Sc2InSe in R3m was studied in r2SCAN, where its density of states within about 0.2 eV of the Fermi level equals 0.614 states/eV per atom, its mean Fermi velocity equals 3.451 10⁵ m/s, its Drude plasma energy (mean over directions) equals 3.123 eV, its Drude plasma energy (in the basal plane) equals 3.369 eV, its Drude plasma energy (along c) equals 2.563 eV and its resistivity times mean free path, ρλ (mean over directions) equals 20.81 10⁻¹⁶ Ω m².

Within r2SCAN, YZrC2 in P4/mmm is found to have a density of states within about 0.2 eV of the Fermi level of 0.439 states/eV per atom, a mean Fermi velocity of 6.190 10⁵ m/s, a Drude plasma energy (mean over directions) of 5.775 eV, a Drude plasma energy (in the basal plane) of 5.822 eV, a Drude plasma energy (along c) of 5.681 eV and a resistivity times mean free path, ρλ (mean over directions) of 9.771 10⁻¹⁶ Ω m².

Within HSE12, Ca2Pt2Ga in Immm is found to have a density of states within about 0.2 eV of the Fermi level of 0.303 states/eV per atom.

Within HSE06, MgTaCo2 in P4/mmm is found to have a density of states within about 0.2 eV of the Fermi level of 0.331 states/eV per atom, a spin polarisation near the Fermi level of -3.37 % and a largest spin moment on one atom of 1.565 μB.

Within revTPSS, HfP2 in P4/nmm is found to have a density of states within about 0.2 eV of the Fermi level of 0.312 states/eV per atom.

Within MN15-L, Pt2CdZn in P4/mmm is found to have a density of states within about 0.2 eV of the Fermi level of 0.201 states/eV per atom and a mean Fermi velocity of 12.35 10⁵ m/s.

Within HSE06, Ba3In2Zn in P4/mmm (remark: doubtful) is found to have a density of states within about 0.2 eV of the Fermi level of 0.673 states/eV per atom.

rock-salt TaC in Fm-3m was studied in PBEsol, where its density of states within about 0.2 eV of the Fermi level equals 0.309 states/eV per atom, its mean Fermi velocity equals 9.581 10⁵ m/s, its Drude plasma energy (mean over directions) equals 8.320 eV and its resistivity times mean free path, ρλ (mean over directions) equals 6.901 10⁻¹⁶ Ω m². In the lab, TaC (Fm-3m) shows a plasma energy of 7.9 eV (fit to optical phase data).